Simulation summary

* In5Ga3Te4Se4 [P3m1], at 4 GPa: rev-vdW-DF2 (remark: doubtful: the gap is so narrow that the bands may be crossed or inverted) calculated direct band gap 0.115 eV
* TlNbOBr4 [C2, No. 5]: r²SCAN+rVV10 calculated direct band gap 1.581 eV
* ZrCo2P2 [I4/mmm, No. 139]: DFT (r2SCAN) near-Fermi-level density of states (DOS, window half-width ≈ 0.2 eV) 0.324 states/eV per atom, spin polarisation in the vicinity of the Fermi level -14.11 %, largest single-site spin moment (m_max) 0.708 μB
* WMo2Ni [P4/mmm]: PBEsol+SOC near-Fermi-level density of states (DOS, window half-width ≈ 0.2 eV) 0.791 states/eV per atom
* cubic antiperovskite Ba3SnO, biaxial ε∥ = -3%, (001) plane: BLYP E_strained − E_unstrained 15.09 meV atom⁻¹, average in-plane normal stress (+ tensile, − compressive) -2.397 GPa
* Ag2CdSiS2Se2 [C2]: hybrid DFT (HSE06) lattice constant a 13.12 Å, cell parameter along the b axis 5.690 Å, unit cell dimension c 5.694 Å, density ρ 4.988 g/cm³, avg. NN distance rNN 2.333 Å, lattice angle β of the conventional cell 115.0 degrees
* Ti4PtGa [I422, No. 97], biaxial ε∥ = +1.6%, (110) plane: MGGAC near-Fermi-level density of states (DOS, window half-width ≈ 0.2 eV) 1.188 states/eV per atom
* CuAg [Pmma, No. 51]: DFT (r2SCAN) V/N 14.5 Å3/atom
* UPdAu4 [F-43m, No. 216]: PBEsol+SOC near-Fermi-level density of states (DOS, window half-width ≈ 0.2 eV) 1.984 states/eV per atom
* Zn3PdGa2Al3 [P-62m]: r²SCAN-L E_f -0.10 eV atom⁻¹
* monoclinic Y2O3 [C2/m, No. 12], biaxial ε∥ = +3%, (010) plane: GW (G0W0 from HSE06) calculated direct band gap 6.131 eV [lab value: unstrained Y2O3 (Ia-3): band gap 5.6 eV (approximate)]
* U2N2Te [P-3m1, No. 164]: MACE-MPA-0 (machine-learned potential) elastic constant C44 69.45 GPa, Poisson's ratio (Hill) 0.281, aggregate compressional wave velocity VP 4.212 km/s, S-wave velocity of the polycrystalline material 2.323 km/s, Debye temperature from elastic wave velocities 288.5 K
* CCl3F3Ge [C2/m]: r²SCAN+D3(BJ) V/N 21.7 Å3/atom
* VCoSi [R-3m, No. 166]: DFT-LDA V/N 12.9 Å3/atom [lab value: VCoSi (Pnma): volume 12.23 Å³/atom (293 K, diffraction)]
* CaTa7O9 [P4/mmm, No. 123]: DFT (r2SCAN) calculated energy band gap 0.00 eV
* CaCu3Si2 [P63/mmc]: DFT (r2SCAN) V/N 15.7 Å3/atom
* GaScB2N4 [I-4m2]: RPA@r²SCAN E_f -0.31 eV atom⁻¹
* Na2CN2 [C2/m, No. 12], biaxial ε∥ = +1%, (001) plane: hybrid DFT (HSE06) electron effective mass m* 0.66 m0
* Ni6Mn5Fe [C2/m, No. 12]: MEAM (force field) V/N 11.7 Å3/atom
* CaIn2SiO6 [Cc, No. 9]: DFT (r2SCAN) E_f -2.44 eV atom⁻¹
* MnCo2Ni9 [P4/mmm, No. 123]: TM near-Fermi-level density of states (DOS, window half-width ≈ 0.4 eV) 1.061 states/eV per atom, spin polarisation in the vicinity of the Fermi level -61.73 %, largest single-site spin moment (m_max) 3.339 μB
* Bi2Si2O7 [C2/m, No. 12], biaxial ε∥ = +1%, (001) plane: hybrid DFT (HSE06) lattice constant a 7.139 Å, cell parameter along the b axis 9.441 Å, unit cell dimension c 4.661 Å, density ρ 6.301 g/cm³, avg. NN distance rNN 1.750 Å, shortest center-to-vertex distance in the Si coordination polyhedron 1.625 Å
* Ta2Al3Ti2 [R-3m, No. 166]: hybrid DFT (HSE06) elastic constant C33 274.7 GPa, elastic constant C44 46.34 GPa, Poisson's ratio (Hill) 0.396, aggregate compressional wave velocity VP 4.806 km/s, S-wave velocity of the polycrystalline material 1.994 km/s, Debye temperature from elastic wave velocities 264.2 K
* NaBa3Ta2O9 [P-3m1, No. 164]: hybrid DFT (HSE06) V/N 14.6 Å3/atom